DFT results

1. CeHf3Si4 [Pm], +1% uniaxial strain along [100], other dimensions held: DFT-r2SCAN avg. NN distance r_NN 2.620 Å, minimum first-shell coordination distance d_min of Ce 2.849 Å, first-shell Ce bond distance (max.) 3.075 Å
2. monoclinic Zn2Sn3O8 [C2/m, monoclinic]: rigid-ion Morse (force field) volume per atom 12.3 Å³ per atom
3. NaLa4VO8 [Cmmm]: PBE+U highest spin magnetic moment among all atomic sites 1.800 μB
4. tetragonal YLuAl2O6 [I-42m, tetragonal], at p = 10 GPa: PBE0@PBE computed band gap 6.37 eV
5. dolomite CaMgC2O6 [R-3], -3.6% biaxial strain in the (0001) plane: HSE06@PBE computed band gap 7.17 eV
6. tetragonal Ge3Si [P-4m2, tetragonal]: PET-OMAD-S (machine-learned potential) elastic tensor component C44 53.06 GPa, isotropic Poisson ratio (VRH) 0.246, empirically estimated Vickers hardness 6.451 GPa, polycrystalline longitudinal elastic wave velocity v_l 5.226 km/s, polycrystalline transverse sound velocity 3.031 km/s, elastic Debye temperature θ_D 357.6 K
7. monoclinic Sr3CoNb2O9 [C2, monoclinic]: PBE+U highest spin magnetic moment among all atomic sites 2.730 μB
8. trigonal CdMgSSe [P3m1, trigonal]: B3LYP computed direct band gap 2.603 eV
9. monoclinic MgZn2SeTe2 [Cm, monoclinic]: DFT-r2SCAN m_e* 0.17 m₀
10. hexagonal cadmium sulphide [P63mc, hexagonal], initial structure: P63mc: revPBE (remark: doubtful: it includes the strain energy of another functional's geometry) formation energy -0.62 eV atom⁻¹; vs experiment: CdS (hexagonal, P63mc): formation enthalpy -161.9 kJ/mol
11. ScAl3O6 [R3]: DFT-PBEsol lattice constant a 4.930 Å, unit-cell edge length c 13.26 Å, crystallographic density D_x 3.960 g/cm³, avg. NN distance r_NN 1.893 Å
12. tetragonal TaTiN2 [P4/mmm, tetragonal], (001)-plane biaxial strain: +2.4%: DFT (LDA) (remark: doubtful) E_strained − E_unstrained 27.80 meV/atom
13. monoclinic Y2Sc3N5 [C2/m, monoclinic], shear strain of +2.4% between the [001] and [010] directions: DFT-PBE (remark: doubtful: the gap is so narrow that the bands may be crossed or inverted) computed direct band gap 0.644 eV
14. NaAgS [Pnma]: HSE06+D3(BJ) computed direct band gap 1.065 eV
15. tetragonal chromium orthovanadate [I41md, tetragonal], shear strain of +2.25% between the [100] and [001] directions: revTPSS highest spin magnetic moment among all atomic sites 2.485 μB; vs experiment: unstrained CrVO4 (Cmcm): ordered moment 2.1 μB (powder, for Cr, 4.2 K, low-resolution neutron diffraction)
16. orthorhombic TiVO4 [Cmmm, orthorhombic], cell parameters taken from TiNbO4: DFT-PBEsol D(E) averaged from about 0.2 eV below to about 0.2 eV above E_F 0.514 states/eV per atom, DOS spin polarization near E_F 99.83 %, highest spin magnetic moment among all atomic sites 0.961 μB